Calculated properties

We ran GGA-PBEsol on a (010)-oriented surface of K2BaCd2Te4 in C2/m (9.2 Å film) and found that its E_surf is 0.39 J/m^2.

We ran GGA-PBEsol on ScHfCu in P4/nmm and found that its D(E) averaged from about 0.2 eV below to about 0.2 eV above EF is 1.247 states/eV per atom.

When Au at the Zn position (Au_Zn) in Zr5ZnSn3 in P63/mcm (1 in 4) is calculated with BEEF-vdW (remark: doubtful: it includes the strain energy of another functional's geometry), the substitution energy is 0.03 eV.

As measured, BaO (Fm-3m) has a formation enthalpy of -548 kJ/mol (quoted experimental value). When rock salt BaO is calculated with vdW-DF-C09 (remark: doubtful: it includes the strain energy of another functional's geometry), the ΔEf is -2.92 eV per atom.

We ran GGA-PBEsol on Ag3Cu2 in I4/mmm and found that its lowest Γ-point phonon frequency excluding acoustic modes (imaginary reported as negative) is 81.78 cm-1.

When the (001) surface of TeSe in P212121 (11.2 Å film) is calculated with DFT-LDA, the E_vac − E_CBM is 4.26 eV.

When Te at the I position (Te_I) in ZrVI6 in P-31m (1 in 18) is calculated with DFT-LDA (remark: not the ground state; doubtful: the moment doesn't fit the electron count, so bands are partly filled on this k-mesh), the M_tot per cell is 7.263 μB and the highest spin magnetic moment among all atomic sites is 2.603 μB.

When a neutral Na self-interstitial (Na_i) in NaBiHf2O6 in Imm2 (30-atom cell) is calculated with r²SCAN (remark: doubtful: differences from other cells or methods may come from unequal k-meshes, smearings or other settings), the highest spin magnetic moment among all atomic sites is 0.171 μB.

When a neutral Ta vacancy defect (Vac_Ta) (site 2 of 4) in Ta4NbCN4 in P3m1 (40-atom cell) is calculated with r²SCAN, the average outward displacement of the defect's nearest neighbors is 0.079 Å and the maximum atomic displacement in the host lattice is 0.163 Å.

We ran GGA-PBEsol on La3RhAl3Sn2 in P-62m (remark: without LO-TO splitting) and found that its highest Γ-point phonon frequency is 302 cm-1.

We ran HSE06+D3(BJ) on Sb6Se2Te7 in Cm and found that its theoretical largest eigenvalue gap in the neighborhood of the Fermi level is 0.470 eV and its theoretical energy separation between the highest filled and lowest empty states is 0.470 eV.

When a (10-10)-oriented film of Zr2NiZn3 (about 9 Å thick (on the ordered crystal's own axes), with Hg for the outermost Zn) is calculated with BEEF-vdW (remark: doubtful), the work function is 4.04 eV.

We ran HSE on Zr3GeO8 in P-43m (remark: doubtful: the cell and its end members may not have kept one structure) and found that its mixing energy relative to GeO2 and ZrO2 in the Pbcn structure is -41.75 meV/atom.

We ran GGA-PBEsol on Mg2Au2Ag3 in C2/m and found that its D(E) averaged from about 0.2 eV below to about 0.2 eV above EF is 0.261 states/eV per atom.

We ran r2SCAN+D3(BJ) on Pb at the Ga position (Pb_Ga) (site 2 of 4) in δ-GaSe (1 in 24) and found that its unit cell dimension a is 3.782 Å, its c lattice constant is 32.22 Å, its average bond length at the dopant site (4 nearest neighbors) is 2.777 Å and its relative change in volume per atom is 1.563 %.

We ran HSE on Cd at the Pd position (Cd_Pd) (site 1 of 2) in MgPd2Cu in I4/mmm (1 in 16) and found that its D(E) averaged from about 0.4 eV below to about 0.4 eV above EF is 0.213 states/eV per atom.

We ran HSE on Ga4SnSb2Te in I-42m and found that its theoretical largest eigenvalue gap in the neighborhood of the Fermi level is 0.641 eV and its theoretical energy separation between the highest filled and lowest empty states is 0.641 eV.

We ran r²SCAN on a (100)-oriented surface of InAl4PSb4 in I-4 (14.4 Å film) and found that its IP is 5.14 eV.

We ran r2SCAN+rVV10 on a (100)-oriented surface of BaPdAlSi2 in I-4m2 (4.3 Å film) and found that its work function is 3.26 eV.

We ran GGA-PBEsol on a (0001)-oriented surface of Mg3YZn3 in P63/m (11.4 Å film) and found that its work function is 3.78 eV.

When a (001)-oriented surface of Tl2HgSiTe4 in I-42m (7.0 Å film) is calculated with GGA-PBEsol, the E_surf is 0.55 J/m^2.

We ran r²SCAN on a neutral Zr vacancy defect (Vac_Zr) (5-fold site) in Zr5Sb3 in P63/mcm (32-atom cell, Zr-rich) and found that its E_f is 1.04 eV.

When a neutral Sn vacancy defect (Vac_Sn) (3-fold site) in Sn4Bi2P in R-3m (28-atom cell) is calculated with r²SCAN, the average outward displacement of the defect's nearest neighbors is 0.170 Å and the maximum atomic displacement in the host lattice is 0.176 Å.

We ran AK13 on Ta substituting for Si (site 3 of 4) in HfSi2C3 in P3m1 (1 in 16) and found that its theoretical largest eigenvalue gap in the neighborhood of the Fermi level is 1.171 eV and its theoretical energy separation between the highest filled and lowest empty states is 0.343 eV.